We ran r2SCAN on V2MoTe6 (space group C2/m) (-0.75% uniaxial strain along [100]) (remark: doubtful) and found that its density of states within about 0.2 eV of the Fermi level is 0.348 states/eV per atom. We ran PBEsol on La₂Ni₃MnSi₄ (space group P4̄m2, tetragonal) (on the lattice of La2Ni3MnGe4) and found that its density of states within about 0.2 eV of the Fermi level is 0.581 states/eV per atom, its shear modulus (Hill average) is 54.67 GPa, its Young's modulus (Hill average) is 137.0 GPa, its elastic constant C11 is 176.6 GPa, its elastic constant C12 is 33.28 GPa and its elastic constant C13 is 66.70 GPa. When Co₂NiCu (space group P2₁/m, monoclinic) (+3% uniaxial strain along [100]) is calculated with PBEsol, the density of states within about 0.2 eV of the Fermi level is 1.082 states/eV per atom, the spin polarisation near the Fermi level is -68.52 %, the largest spin moment on one atom is 1.674 μB, the energy relative to the unstrained cell is 7.446 meV/atom and the uniaxial stress, positive in tension is 7.303 GPa. We ran r2SCAN-L on Ti₄N₃ (space group R3̄m, rhombohedral) and found that its density of states within about 0.2 eV of the Fermi level is 0.537 states/eV per atom. We ran HSE06 on Ru₃MoN₂ (space group P3m1, trigonal) and found that its density of states within about 0.2 eV of the Fermi level is 0.521 states/eV per atom. When SnSHCl (space group R3m, rhombohedral) is calculated with optB86b-vdW, the density of states within about 0.2 eV of the Fermi level is 0.208 states/eV per atom and the mean Fermi velocity is 2.016 10⁵ m/s. In the lab, Fe2B (I4/mcm) at ambient pressure shows a magnetic anisotropy constant of 0.43 MJ/m³ (magnitude only). In the lab, Fe2B (tetragonal CuAl2-type, I4/mcm) at ambient pressure shows an ordered moment of 1.9 μB (for Fe). When diiron boride (Fe₂B) (space group I4/mcm, tetragonal) (at 4.5 GPa) is calculated with PBEsol, the density of states within about 0.2 eV of the Fermi level is 0.861 states/eV per atom, the spin polarisation near the Fermi level is -6.46 %, the largest spin moment on one atom is 1.596 μB, the magnetocrystalline anisotropy (positive for an easy axis) is 0.053 meV/atom, the magnetocrystalline anisotropy per volume (positive for an easy axis) is 1.000 MJ/m³ and the orbital moment of the most magnetic element is 0.035 μB. When GeSb₂Se₂Te₂ (space group R3̄m, rhombohedral) is calculated with rSCAN, the density of states within about 0.2 eV of the Fermi level is 0.454 states/eV per atom. When Zr₂PdCu (space group P4/mmm, tetragonal) is calculated with r2SCAN, the density of states within about 0.2 eV of the Fermi level is 1.036 states/eV per atom and the mean Fermi velocity is 3.276 10⁵ m/s. When Rh₃Al₄ (space group R3̄m, rhombohedral) is calculated with MS-PBEl, the density of states within about 0.2 eV of the Fermi level is 0.479 states/eV per atom. We ran r2SCAN on BaZnPb₂ (space group I4/mmm, tetragonal) (+1.5% uniaxial strain along [110]) and found that its density of states within about 0.2 eV of the Fermi level is 0.472 states/eV per atom, its energy relative to the unstrained cell is 0.631 meV/atom and its uniaxial stress, positive in tension is 0.626 GPa. When WZrSe₄ (space group Cmm2, orthorhombic) is calculated with rev-vdW-DF2, the density of states within about 0.2 eV of the Fermi level is 0.569 states/eV per atom.